Computed values

| crystal | space group | system | experiment | theory | remark | result |
|---|---|---|---|---|---|---|
| SrCaAg | #63 | - | - | r2SCAN | - | magnetic moment per atom 0.00 μB/atom |
| quadruple perovskite DyCu3Fe4O12 | Im-3 | - | - | r²SCAN+U | 4f moments left out | magnetic moment per atom 0.00 μB/atom |
| RbGdTe2 | #166 | - | - | PBE | - | maximum local magnetic moment 6.92 μB; saturation magnetization 0.00 T; energetic preference for ferromagnetism over the lowest-lying alternative ordering -5 meV per magnetic atom |
| RbInO2 | #166 | - | - | r²SCANh | - | calculated band-gap energy 3.60 eV |
| Li2ZnSi4 | #82 | - | - | r²SCAN, of the electrons alone | - | refractive index (RI) 4.065; Δn 0.001 |
| Cu2CdSnTe4 | I-4 | - | - | r²SCAN+rVV10 | - | volume per atom 29.7 Å3/atom |
| Na2MnTe2 | Ibam | - | - | HSE06 | - | calculated band-gap energy 2.89 eV |
| K2As | #166 | - | - | HSE06 | - | calculated Eg^dir 0.57 eV; crystallographic density Dx 2.48 g/cm^3; energy relative to competing phases 24 meV/atom |
| Na2PdH3 | #123 | - | - | HSE06 | - | calculated Eg^dir 1.60 eV; crystallographic density Dx 2.71 g/cm^3; energy relative to competing phases 61 meV/atom |
| Li2CO3 | #20 | - | Li2CO3 (C2/c): optical gap 7.5 eV (roughly, between 7.1 and 7.6 eV by the onset's assumed shape, at 295 K, by reflection electron energy loss spectroscopy) | HSE06 | - | calculated Eg^dir 7.60 eV |
| Tl3Mo3Te4 | #176 | NSP calculation | - | r2SCAN | - | crystallographic density Dx 7.81 g/cm^3; cohesive energy of the solid 3.58 eV per atom; density of states at the Fermi level 0.063 per eV per atom |
| YNbO4 | #13 | - | - | PBEsol | - | formation energy from the elements -3.25 eV per atom |